Calculations on Fe6GeTe6S2 [#21] with r2SCAN meta-GGA yield a volume of 26 Å³ per atom.

When CaGa2O4 (Pna21) is measured, the volume is 12.69 Å³/atom (diffraction). Calculations on CaGa2O4 [#33] with r2SCANh yield a volume of 13 Å³ per atom.

Calculations on CuMgPt2O6 [#65] with r2SCAN+U yield a volume of 11 Å³ per atom.

With r2SCAN+rVV10, we obtain for ThVO4Br [#2] a volume of 18 Å³ per atom.

Calculations on In2TeO6 [P312] with HSE06 hybrid DFT yield a volume of 12 Å³ per atom.

Measurements on Li2Te (Fm-3m) find a volume of 22.93 Å³/atom (diffraction). With r2SCAN meta-GGA, we obtain for antifluorite Li2Te a volume of 23 Å³ per atom.

Calculations on LiAg3Si2O6 [Pca21] with r2SCAN+rVV10 yield a volume of 12 Å³ per atom.

With r2SCAN meta-GGA, we obtain for ZnW6O12 [#148] a volume of 12 Å³ per atom.